| compound | space group | case | measured | method | remark | result |
|---|---|---|---|---|---|---|
| W | Im-3m | (110) surface, 8.9 Å film | work function 5.22 eV (single crystal, (110) face, field emission) | DFT-PBEsol | - | vacuum work function 4.89 eV |
| ordered Zn0.25Cd0.75 | Immm, #71 | - | - | DFT-PBEsol | - | mean separation ⟨d⟩ between cadmium and its 12 closest neighbors 3.167 Å |
| B2 PdCu | Pm-3m | (110) surface, 6.4 Å film | - | DFT-r2SCAN | doubtful: it includes the strain energy of another functional's geometry | E_surf 1.63 J m⁻² |
| Al2O3 | R-3, #148 | substitutional N on the O site (NO), site fraction 1/24 | - | DFT-PBE | - | cell spin magnetic moment 0.999 μB; highest spin moment of any atom 0.498 μB |
| ordered Sn0.25Ge0.75S0.5Se0.5 | Pm, #6 | atomically thin sheet, 1-layer | - | r²SCAN+rVV10 | doubtful | E_vac − E_CBM 3.40 eV |
| ordered W0.5Mo0.5SSe | P-3m1, #164 | substitutional Bi on the W site (BiW), site fraction 1/6 | - | optB88-vdW | doubtful | cell spin magnetic moment 0.262 μB; highest spin moment of any atom 0.073 μB |
| AlGa5PN2As3 | Pm, #6 | - | - | PET-MAD-S 1.6 (machine-learned potential) | - | arithmetic mean of the Voigt and Reuss shear moduli 51.85 GPa; aggregate Young's modulus Y (VRH) 130.5 GPa; maximum zone-centre vibrational frequency of the computational cell 528.6 cm⁻¹; mixing energy relative to Ga5AlP3As3 and Ga5AlN3As3 in the Pm structure 74.14 meV per atom; isotropic Poisson ratio (VRH) 0.259; estimated Vickers hardness (empirical correlation) 7.829 GPa |
| NaC | I41/acd, #142 | (110) face, 11.8 Å thick | - | DFT-PBE | - | E_vac − E_CBM 1.71 eV |
| Ni2SbTe2 | P63/mmc | (11-20) surface, 7.8 Å film | - | DFT-PBEsol | doubtful: it includes the strain energy of another functional's geometry | E_surf 0.96 J m⁻² |
| Ge4Si | C2/m | neutral Ge vacancy (site 4 of 4), 30-atom cell | - | DFT-PBEsol | - | average outward movement of the atoms coordinating the defect site -0.372 Å; displacement d_max of the most displaced host atom 0.453 Å |
| MoTiC | P3m1, #156 | substitutional N on the C site (NC), site fraction 1/9 | - | DFT-PBE | - | average DOS within approximately ±0.4 eV of the Fermi level 0.570 states/eV per atom |
| InN | - | substitutional C on the N site (CN), site fraction 1/18 | - | HSE03 | doubtful: the k-mesh, or the interpolation on it, may be too coarse | cell spin magnetic moment 3 μB; highest spin moment of any atom 0.363 μB |
| ZrN | P63/mmc, #194 | substitutional P on the N site (PN), 12.5% P doping | - | DFT-PBE | doubtful: the k-mesh, or the interpolation on it, may be too coarse | average DOS within approximately ±0.4 eV of the Fermi level 0.382 states/eV per atom |
| Ga2AlIn3S3Se3 | - | substitutional Bi on the Se site (BiSe) in a sheet, site fraction 1/9 | - | DFT-PBEsol | - | vacuum work function 4.87 eV |
| TaVAs2Br2 | - | atomically thin sheet | - | DFT-HSE06 | - | net magnetization 0.33 μB per atom |
| In2GaP2As | Cm, #8 | - | - | LAK | doubtful: it includes the strain energy of another functional's geometry | E_form -0.45 eV per atom |
| Al2ScN3 | P-3m1, #164 | (10-10) face, 9.1 Å thick | - | DFT-HSE06 | - | E_vac − E_CBM 2.56 eV |
| ordered GaSe0.5S0.5 | - | atomically thin sheet | - | DFT-HSE06 | doubtful | E_vac − E_CBM 3.32 eV |
| ordered IrIn1.25Ga0.75 | P-43m, #215 | substitutional Cd on the Ga site (CdGa), site fraction 1/6 | - | vdW-DF-C09 | doubtful: it includes the strain energy of another functional's geometry | substitutional energy 0.52 eV |
| rock-salt LaTe | Fm-3m | (110) surface, 6.8 Å film | - | rVV10 | doubtful | average DOS within approximately ±0.2 eV of the Fermi level 0.779 states/eV per atom |
| CaF2-type NiSi2 | - | (111) face, 6.3 Å thick | - | WC | doubtful: it includes the strain energy of another functional's geometry | E_surf 1.22 J m⁻² |
| BN | F-43m | (110) surface, 5.1 Å film | BN (cubic, F-43m): electron affinity -0.3 eV | DFT-HSE06 | - | E_vac − E_CBM 3.43 eV |
| WNb3Ta2C6 | C2/m, #12 | (100) face, 9.4 Å thick | - | DFT-r2SCAN | - | average DOS within approximately ±0.2 eV of the Fermi level 0.346 states/eV per atom |
| α-MoSi2 | - | - | - | vdW-DF-C09 | - | total DOS at the Fermi energy 0.082 states/eV per atom |
| β-PbF2 | - | (111) face, 10.2 Å thick | bulk PbF2 (cubic, Fm-3m): band gap 5.0 eV | HSE06@PBE | - | computed bandgap energy 5.56 eV |
| ordered Ga0.75Al0.25P0.5As0.5 | Cm, #8 | (010) face, 3.9 Å thick | - | DFT-PBE | doubtful: it includes the strain energy of another functional's geometry | E_surf 0.52 J m⁻² |
| ordered ZnIn0.5Al0.5GaO4 | Cm, #8 | - | - | DFT-PBE | - | mean separation ⟨d⟩ between aluminum and its 5 closest neighbors 1.875 Å; mean separation ⟨d⟩ between gallium and its 5 closest neighbors 2.013 Å |
| orthorhombic SnSe | Pnma, #62 | atomically thin sheet, 3-layer-thick film | SnSe (orthorhombic (GeS-type, Pnma)): electron affinity 4.03 eV ((100) face, photoemission plus optical absorption) | DFT (LDA) | - | E_vac − E_CBM 3.86 eV |
| Al7As4Sb3 | R3m, #160 | neutral As on the Sb site (AsSb) (site 3 of 3), calculated in a cell of 42 atoms | - | DFT-PBEsol | - | average outward movement of the atoms coordinating the defect site -0.150 Å; displacement d_max of the most displaced host atom 0.155 Å |
| Hf2RuNi | P4/mmm | (110) surface, 4.5 Å film | - | DFT-PBEsol | - | average DOS within approximately ±0.2 eV of the Fermi level 0.611 states/eV per atom |
| Al3GaN4 | P-43m | - | Al0.75Ga0.25N (alloy, wurtzite, P63mc): band gap 5.25 eV (film, 300 K, deep-UV photoluminescence) | GW (G0W0@PBE) | - | computed bandgap energy 4.72 eV |
| RuPdSi4 | R-3m | neutral Pd-on-Ru antisite, 24-atom cell, from the pure elements | - | DFT-PBE | doubtful: it includes the strain energy of another functional's geometry | defect formation energy 0.04 eV |